{"formula": "LiMnRhF6", "sg": "P42nm", "xc": "DFT (r2SCAN)", "highest spin magnetic moment among all atomic sites [μ_B]": 4.590}
{"formula": "low-temperature 2H-barium manganite", "case": "-0.5% [0001] uniaxial strain", "xc": "DFT (PBE)", "highest spin magnetic moment among all atomic sites [μ_B]": 2.652, "experimental value": "BaMnO3 (P63cm): ordered moment = 1.31 μB (for Mn, at 1.7 K, by neutron diffraction, on a powder)"}
{"formula": "NiMn", "sg": "P4/mmm", "case": "-0.75% [001] uniaxial strain", "xc": "DFT (PBE)", "highest spin magnetic moment among all atomic sites [μ_B]": 2.790}
{"formula": "RbCrW2O8", "sg": "P-3m1", "xc": "DFT (r2SCAN)", "highest spin magnetic moment among all atomic sites [μ_B]": 2.810}